First-principles data

HSE06 gives Ag2GaBS4 in I-4 a calculated bandgap of 2.82 eV. HISS gives MgRh5 in R32, rhombohedral (at 12 gigapascals) a calculated bandgap of 0.00 eV. HSE06 gives GdAlO3 in R-3c a calculated bandgap of 6.46 eV. Measurements on GdAlO3 (Pnma) find an optical gap of 7.08 eV (host exciton energy). LDA gives ScAlN2 in P-4m2, tetragonal a calculated bandgap of 1.98 eV. mBEEF predicts that MgNi2Al in P4/mmm, tetragonal (+2.25% [110] uniaxial strain, lateral dimensions fixed) has a calculated bandgap of 0.00 eV. HSE06 predicts that wurtzite GaAs (-1% (11-20) biaxial strain) has a calculated bandgap of 1.38 eV. In the lab, unstrained GaAs (phase not stated) shows a band gap of 1.4 eV (n+ layer, rounded value). HISS gives orthorhombic RuB2 (-0.5% (100) biaxial strain) a calculated bandgap of 0.00 eV. Experiment gives unstrained RuB2 (Pmmn) a band gap of 0 eV (a metal, no gap). GFN1-xTB (tight binding) gives NbSi3CGe3 in Pmm2, orthorhombic a calculated bandgap of 0.00 eV. DD-RSH-CAM gives K4SiCN4 in C2/m, monoclinic a calculated bandgap of 4.10 eV. HSE12s gives β1-Ni3Si (applied [110]–[001] shear of +4.5%) a calculated bandgap of 0.00 eV. Measurements on unstrained Ni3Si (Pm-3m) find a band gap of 0 eV (metallic, no gap). HSE06 gives 3R-InCuO2 a calculated bandgap of 1.71 eV. HSE06 predicts that Rb5Li3O4 in P-43m, cubic has a calculated bandgap of 2.82 eV.